DFT results

MgHfTi (P4/nmm) / r2SCAN / C11: 160 GPa / C12: 3.6 GPa / C13: 36.1 GPa / C33: 124 GPa / C44: 58.5 GPa / C66: 9.7 GPa
YAgZrS<sub>4</sub> (Imma) / r2SCAN / C11: 107 GPa / C12: 40.8 GPa / C13: 50.8 GPa / C22: 101 GPa / C23: 60.0 GPa / C33: 89.6 GPa
Ba<sub>2</sub>GaSn<sub>2</sub> (C2/m) / r2SCAN / C44: 26.1 GPa / C55: 19.9 GPa / C66: 15.9 GPa / C15: -1.2 GPa / C25: 3.0 GPa / C35: -1.7 GPa
Y<sub>2</sub>MgPtO<sub>6</sub> (R3) / r2SCAN / C15: 11.8 GPa
cadmium disulfate (P2<sub>1</sub>/c) / r2SCAN / C46: 8.5 GPa
Pd<sub>4</sub>PtAu (P4/mmm) / r2SCAN / C11: 282 GPa / C12: 124 GPa / C13: 169 GPa / C33: 226 GPa / C44: 73.6 GPa / C66: 35.5 GPa
fluoroperovskite cesium calcium fluoride / r2SCAN / C11: 111 GPa / C12: 27.1 GPa / C44: 24.9 GPa; vs lab value: C11 = 102 GPa, C12 = 25.3 GPa, C44 = 25.5 GPa
SrCuCrSe3 (P21/m) / r2SCAN / C44: 32.7 GPa / C55: 26.8 GPa / C66: 45.2 GPa / C15: -8.3 GPa / C25: -3.0 GPa / C35: 8.9 GPa
CaSn(PO<sub>4</sub>)<sub>2</sub> (P-3) / r2SCAN / C11: 95.8 GPa / C12: 28.5 GPa / C13: 48.1 GPa / C33: 104 GPa / C44: 26.9 GPa / C14: -0.3 GPa
Y<sub>6</sub>Ir<sub>5</sub> (Immm) / r2SCAN / C44: 39.4 GPa / C55: 57.4 GPa / C66: 40.9 GPa
C<sub>12</sub>H<sub>14</sub>Cl<sub>2</sub>I<sub>4</sub>N<sub>2</sub>Pb (P2<sub>1</sub>/c) / r2SCAN+rVV10 / C46: -1.1 GPa
La<sub>2</sub>Pd<sub>4</sub>Pt<sub>2</sub>Ge (I4/mmm) / r2SCAN (remark: elastically unstable) / C11: 130 GPa / C12: 156 GPa / C13: 102 GPa / C33: 192 GPa / C44: -19.8 GPa / C66: 40.4 GPa